RuRh3 (space group Pm-3m)
functional: PBEsol
cell volume per atom: 13 Å³/atom

intermetallic TiCuAl₂ (space group I4̄m2, #119)
functional: HSE06
cell volume per atom: 15 Å³/atom

CsKSe (space group F-43m)
functional: mBEEF
cell volume per atom: 45 Å³/atom

BaAlGa2Si (space group I4mm)
functional: r²SCAN
cell volume per atom: 22 Å³/atom

hexagonal GaInO₃ (space group P6₃/mmc, #194)
functional: WC
cell volume per atom: 12 Å³/atom
experiment: volume 11.42 Å³/atom (diffraction)

MgZrF6 (space group Fm-3m)
functional: r²SCAN
cell volume per atom: 16 Å³/atom

intermetallic In₂AgSn₂ (space group P3̄m1, #164)
functional: PET-OMAD-S (machine-learned potential)
cell volume per atom: 26 Å³/atom

Y₂GeS (space group R3̄m, #166)
functional: SOGGA
cell volume per atom: 22 Å³/atom